First-principles data

With G0W0@r2SCAN, we obtain for chalcopyrite copper indium telluride (based on the r²SCAN-rVV10 crystal structure) a calculated minimum direct band gap of 0.97 eV. In experiments on it, the band gap is 0.95 eV.
Calculations on 2-manganese tetraphosphide with GW (G0W0@r2SCAN) yield a calculated minimum direct band gap of 0.89 eV, a Z_VBM of 0.70 and a quasiparticle weight at the conduction band minimum of 0.72. In experiments on MnP4 (monoclinic 8-layer (8L), C2/c), the band gap is 0.28 eV (single crystal, thermal gap, twice the resistivity activation energy, resistivity vs temperature).
With GW (G0W0@r2SCAN), we obtain for stannite HgCu2GeS4 a calculated minimum direct band gap of 0.87 eV, a calculated band-gap energy (incl. SOC) of 0.84 eV and a calculated SOC-corrected minimum direct gap of 0.84 eV. Measurements on HgCu2GeS4 (high-temperature orthorhombic, Pmn21) find a band gap of 1.6 eV.
Calculations on GeNbSe4 in P21 with HSE06 yield a calculated minimum direct band gap of 1.35 eV and a calculated band-gap energy (incl. SOC) of 1.27 eV.
With an optimally tuned hybrid with spin-orbit coupling, we obtain for tetragonal AuCsCl3 perovskite (based on the r²SCAN-rVV10 crystal structure) a calculated minimum direct band gap of 1.20 eV.
With HSE06, we obtain for C20H22F6S2Sb in P-1, triclinic a calculated minimum direct band gap of 1.28 eV.
With GW (G0W0@r2SCAN), we obtain for Yb2LiCl5 in C2/c, monoclinic a calculated minimum direct band gap of 3.90 eV, a calculated band-gap energy (incl. SOC) of 3.34 eV and a calculated SOC-corrected minimum direct gap of 3.34 eV.
With G0W0@r2SCAN, we obtain for filled skutterudite CeFe4P12 in Im-3 (on the r2SCAN structure) a calculated minimum direct band gap of 0.72 eV. In experiments on it, the band gap is 0.13 eV (filled skutterudite, single crystal, fit to activated behaviour).
Calculations on lead chromate (PbCrO4) in P2_1/c, monoclinic (using the r²SCAN-relaxed structure) with G0W0@HSE06 yield a calculated minimum direct band gap of 3.55 eV. Measurements on PbCrO4 (P21/c) find a band gap of 2.3 eV (monazite, monoclinic P21/n, optical absorption).
Calculations on CuSrTeF in P4/nmm, tetragonal with GW (G0W0@r2SCAN) yield a calculated minimum direct band gap of 2.92 eV, a calculated band-gap energy (incl. SOC) of 2.76 eV and a calculated SOC-corrected minimum direct gap of 2.76 eV.
With r2SCAN+rVV10, we obtain for PtLa6Cl11 in C2/m, monoclinic a calculated minimum direct band gap of 0.41 eV and a calculated band-gap energy (incl. SOC) of 0.28 eV.
Calculations on Rb6OBr3 in R-3c, rhombohedral with HSE06 yield a calculated minimum direct band gap of 0.89 eV.